Calculations on VSn$_4$S$_{10}$ (C2/m) with PBE+D3(BJ) (remark: doubtful: the cell's symmetry or starting geometry may have kept it from a lower structure) yield a mean distance to the nearest neighbour of 2.511 Å.
Calculations on neutral silicon on the germanium site (site 3 of 4) in Ge$_4$Si (C2/m) (30-atom host supercell, Si-rich regime) with LAK (remark: doubtful: it includes the strain energy of another functional's geometry) yield a formation energy of 0.1 eV.
With optB88-vdW, we obtain for a (100)-oriented surface of tellurium (Te) (Cmmm) (9.0 Å thick) a work function of 5.1 eV. Experimentally, Te (P3121) has a work function of 4.8 eV (photoelectric).
With LAK, we obtain for a neutral lithium interstitial defect in Cd$_4$Hg$_2$S$_3$Se$_3$ (P3m1) (36 atoms per supercell, pure elements as reference) (remark: doubtful: it includes the strain energy of another functional's geometry) a formation energy of -0.7 eV.
With PBE, we obtain for the (110) HfTi$_3$ surface (P4/mmm) (6.4 Å thick) a calculated band gap of 0.0 eV.
With revPBE, we obtain for the (100) Ga$_3$PAsSb surface (Imm2) (8.1 Å thick) a calculated band gap of 0.7 eV.
Calculations on the (010) surface of AlGaAs2 (Cm) (17.9 Å film) with LDA yield a calculated band gap of 1.2 eV.
With r²SCAN+rVV10, we obtain for a (110)-oriented surface of gadolinium dicarbide (GdC$_2$) (I4/mmm) (10.4 Å thick) (remark: not the ground state) a work function of 2.6 eV.
With r2SCAN, we obtain for Nb$_3$Ir (Pm$\bar{3}$n) a formation energy of -0.5 eV per atom.
With LDA, we obtain for the (110) B2 IrAl surface (Pm$\bar{3}$m) (4.2 Å thick) a mean distance to the nearest neighbour of 2.573 Å, a distance between the film's outermost nuclei of 2.212 Å and a shortest distance between two atoms of 2.573 Å.
Calculations on a cadmium-on-aluminum substitution in 2H delafossite AuAlO$_2$ (on 1 of 8 sublattice sites) with PBE yield a lattice constant a of 3.003 Å, a mean distance from the doped site to its 6 nearest neighbours of 2.182 Å and a change in volume per atom of 3.647 %.
With r2SCAN, we obtain for a (110)-oriented surface of lithium metasilicate (Li$_2$SiO$_3$) (Cmc2$_1$) (9.3 Å thick) a mean distance to the nearest neighbour of 1.695 Å, a distance between the film's outermost nuclei of 9.253 Å and a shortest distance between two atoms of 1.566 Å.
With r²SCAN+D3(BJ), we obtain for ZrMoS4 (P-6m2) a lattice constant a of 3.362 Å and a lattice constant c of 12.30 Å.
Calculations on a 2D slab of Ge$_2$SSe (Pmc2$_1$) (1-layer-thick film) with rev-vdW-DF2 yield an ionization energy of 4.8 eV. In experiments on Ge2SSe (alloy, Pnma), the ionisation energy is 5.6 eV (XPS).
Calculations on the (100) surface of La2Ni2Ga3Al (Cmmm) (10.6 Å film) with PW91 (remark: doubtful: it includes the strain energy of another functional's geometry) yield a surface energy of 1.3 J/m².
Calculations on GeSi$_7$ (P$\bar{4}$3m) with GFN1-xTB (tight binding) yield a calculated widest gap near the Fermi level of 0.233 eV and a calculated gap between filled and empty levels of 0.233 eV.
Calculations on La$_2$BiAlO$_6$ (R$\bar{3}$) with SevenNet-0 (machine-learned potential) yield a bulk modulus of 125 GPa.
Calculations on CsKTeCl$_6$ (F$\bar{4}$3m) with PET-OMAD-S+D3(BJ) (machine-learned potential) (remark: doubtful: the cell and its end members may not have kept one structure) yield an energy of mixing from Cs2TeCl6 and K2TeCl6 in the Fm-3m structure of 3.317 meV/atom.
Calculations on a phosphorus-on-sulfur substitution (site 2 of 3) in TiSn$_3$S$_4$Se$_4$ (Cm) (on 1 of 8 sublattice sites) with r2SCAN yield a substitution energy of 2.2 eV.
With PBEsol, we obtain for CaSO4 (P6222) a lattice constant a of 6.977 Å and a lattice constant c of 6.259 Å. When it is measured, a = 6.97, c = 6.303 Å (γ (soluble anhydrite), hexagonal, may retain under 0.05 H2O).
Calculations on neutral strontium on the tin site in strontium stannate (SrSnO$_3$) (Imma) (30 atoms per supercell, pure elements as reference) with PBEsol yield a formation energy of 3.4 eV.
With PBE, we obtain for a mercury-on-aluminum substitution (site 2 of 2) in D022 titanium trialuminide (I4/mmm) (on 1 of 27 sublattice sites) (remark: doubtful: it includes the strain energy of another functional's geometry) a substitution energy of 1.1 eV.
With PBE, we obtain for the (110) Heusler TiFe$_2$Sn surface (Fm$\bar{3}$m) (8.4 Å thick) (remark: doubtful) a surface energy of 2.0 J/m².
With vdW-DF-C09, we obtain for CrAlO2Cl2 (Pmm2) a calculated widest gap near the Fermi level of 0.989 eV and a calculated gap between filled and empty levels of 0.989 eV.
Calculations on RbPb2AsBr2 (P-6m2) with r²SCAN+rVV10 yield a formation energy of -1.0 eV per atom.
With LDA (VWN), we obtain for a sheet of MgCdCl4 (C2/m) (1 layer) a calculated band gap of 4.0 eV.
With LDA, we obtain for a 2D slab of SnSSe (C2/m) (2L) a calculated smallest direct gap of 0.867 eV.
With LDA, we obtain for a neutral S vacancy (site 2 of 4) in Ta3NbS8 (Cm) (24-atom cell) (remark: doubtful) a density of states within about 0.4 eV of the Fermi level of 0.505 states/eV per atom.
Calculations on Cu substituting for Cd in CdHg2S3 (P3m1) (1 in 4) with HSE06 (remark: doubtful) yield a net spin moment of the cell of 0.000 μB and a largest spin moment on one atom of 0.000 μB.
Calculations on ScGaO$_3$ (R32) with PBEsol yield an electron effective mass of 0.44 electron masses.
With rev-vdW-DF2, we obtain for Sb substituting for Se (next to 2 Sn and 1 Ta) in TaSnS2Se2 (Pm) (1 in 8) a density of states within about 0.4 eV of the Fermi level of 0.278 states/eV per atom.
Calculations on the (100) surface of In2PBr (Pmn21) (4.1 Å film) with PBEsol+D3(BJ) yield an ionization energy of 5.2 eV.